Calculated properties

Pd5Cu2In2 (P42/mnm) by DFT-r2SCAN -> volume 15.2 Å³/atom
LiFe2CrV2O8 (P43212) by r2SCAN+U -> volume 10.3 Å³/atom
TiVO4 (I41md) by r2SCAN+U (remark: the magnetic order is undecided) -> net magnetic moment 0.17 μB/atom
CuHgSeI (Pmma) by HSE06+D3 -> net magnetic moment 0.00 μB/atom
MnTiGeO5 (P-1) by r2SCAN+U, with HSE06's ε∞ -> highest vibration at Γ, with the longitudinal shift 900 cm⁻¹, static birefringence 9.23
TlBa6Ag3Te14 (P63/mcm), temperature: 300 by r2SCAN+rVV10 -> share of the heat-carrying phonons' scattering that is by four-phonon collisions at 300 K by the Boltzmann equation in r2SCAN 13.5 %, free path beyond which half of the heat is carried at 300 K by the Boltzmann equation in r2SCAN 19.2 nm
Mn3Te (Cmcm) by DFT-r2SCAN -> volume 18.3 Å³/atom
PtRh3O7 (P-1) by r2SCAN with the gap of HSE06, with independent particles -> film's extinction coefficient k at 365 nm 1.71, film's refractive index n at 365 nm 2.93
LaSb3Te6 (R3m) by DFT-HSE06 -> calculated band gap 0.56 eV
CaSc2Se4 (P2/m) by phonons at Γ and the response to a field (r2SCAN+rVV10) -> static permittivity, as AMSET was given it 16.1, polar phonon's effective energy 35 meV
Zr3TaC4 (Pm-3m) by G0W0@r2SCAN -> lifetime of electrons at 2 eV by G0W0 10.4 fs, inelastic mean free path of electrons at 2 eV by G0W0 7.8 nm, inelastic mean free path of electrons at 5 eV by G0W0 1.2 nm, lifetime of holes at 2 eV by G0W0 16.5 fs, inelastic mean free path of holes at 2 eV by G0W0 12.0 nm
CuPd3O4 (Pnnm) by r2SCAN+U -> energy above competing phases 3 meV/atom
SiPS (Pbam) by DFT-r2SCAN -> shear modulus 30 GPa, Young's modulus 73 GPa
Cs5Na4Bi (P4/m) by r2SCAN+rVV10 -> calculated band gap 0.00 eV
GaCrF6 (Imma) by DFT-HSE06 (remark: without scattering by spins) -> lattice thermal conductivity along a at 300 K by the Boltzmann equation in HSE06 7.32 W/(m K), lattice thermal conductivity along b at 300 K by the Boltzmann equation in HSE06 7.27 W/(m K), lattice thermal conductivity along c at 300 K by the Boltzmann equation in HSE06 6.99 W/(m K), mean lattice thermal conductivity with one isotope of each element at 300 K by the Boltzmann equation in HSE06 7.21 W/(m K), lattice thermal conductivity in its best direction at 300 K by the Boltzmann equation in HSE06 7.32 W/(m K)
Sr6Ca2YO9 (P-31m) by r2SCAN+rVV10 -> net magnetic moment 0.00 μB/atom
Mn3Co4Ge6 (Cmm2) by DFT-r2SCAN -> volume 13.3 Å³/atom
LiAu5Si (P4/mmm) by DFT-r2SCAN -> bulk modulus 122 GPa
ThMo6Se8 (R-3), (01-12) facet by r2SCAN+rVV10 -> surface energy 0.92 J/m2
ThPtSi3 (I4mm), (110) facet by DFT-r2SCAN -> surface energy 1.18 J/m2
Cs3Cu5O4 (C2/m) by DFT-r2SCAN -> shear modulus 9 GPa, Young's modulus 24 GPa
Ta2N (P-3m1), spin-orbit: if heavy by Ziman's formula (on r2SCAN's electron-phonon coupling, with PBEsol's spin-orbit correction) -> rise of the phonon-limited resistivity with temperature at 300 K in r2SCAN, with any correction for spin-orbit coupling 0.391 % per K
CuBe2AlS4 (I-4), temperature: 300 by DFT-r2SCAN -> lattice thermal conductivity along c at 300 K by the Boltzmann equation in r2SCAN 15.43 W/(m K)
ordered scheelite-type Bi3FeMo2O12 by r2SCAN+U -> net magnetic moment 0.00 μB/atom
Ta2W3Si10 (I4/mmm) by DFT-r2SCAN -> shear modulus 187 GPa, Young's modulus 436 GPa
Mn4Ga3Ge (I4/mmm) by DFT-r2SCAN -> density 7.35 g/cm³, energy above competing phases 29 meV/atom, cohesive energy 3.35 eV/atom, states at Fermi level 0.36 per eV per atom
TlAgSc2Te4 (Cmcm) by DFT-HSE06 -> calculated band gap 0.81 eV
Mg2Si5N8 (Cc), (310) facet by DFT-r2SCAN -> surface energy 2.31 J/m2
Ti2AlO (P63/mmc), spin-orbit: if heavy by anisotropic Eliashberg theory in r2SCAN -> superconducting temperature by anisotropic Eliashberg theory in r2SCAN, with any correction for spin-orbit coupling 1.3 K
Cu2Mn3S4 (Cc), temperature: 300 by Boltzmann equation in r2SCAN (remark: without scattering by spins) -> mean lattice thermal conductivity at 300 K by the Boltzmann equation in r2SCAN 2.14 W/(m K), lattice thermal conductivity in its worst direction at 300 K by the Boltzmann equation in r2SCAN 1.53 W/(m K), ratio of the best direction's lattice thermal conductivity to the worst's at 300 K by the Boltzmann equation in r2SCAN 1.62
SrCaCdSb2 (Cmc21), temperature: 300 by Boltzmann equation in PET-MAD, on a structure that the potential relaxed and DFT didn't -> mean lattice thermal conductivity at 300 K by the Boltzmann equation in a learned potential 0.96 W/(m K), lattice thermal conductivity in its best direction at 300 K by the Boltzmann equation in a learned potential 1.28 W/(m K), lattice thermal conductivity in its worst direction at 300 K by the Boltzmann equation in a learned potential 0.75 W/(m K), ratio of the best direction's lattice thermal conductivity to the worst's at 300 K by the Boltzmann equation in a learned potential 1.71, mean lattice thermal conductivity with one isotope of each element at 300 K by the Boltzmann equation in a learned potential 0.96 W/(m K), mean width of the phonons, as a share of their frequency, at 300 K by the Boltzmann equation in a learned potential 3.14 %
SrCd2Sb2 (P-3m1), temperature: 300 by Boltzmann equation in r2SCAN+rVV10 -> mean lattice thermal conductivity at 300 K by the Boltzmann equation in r2SCAN 2.63 W/(m K), lattice thermal conductivity in its worst direction at 300 K by the Boltzmann equation in r2SCAN 1.95 W/(m K), ratio of the best direction's lattice thermal conductivity to the worst's at 300 K by the Boltzmann equation in r2SCAN 1.53, mean width of the phonons, as a share of their frequency, at 300 K by the Boltzmann equation in r2SCAN 2.95 %, share of the lattice thermal conductivity that is tunnelling between modes at 300 K by the Boltzmann equation in r2SCAN 3.86 %; vs expt.: thermal conductivity 2 W/(m K) (polycrystal, 300 K, less the electrons' part)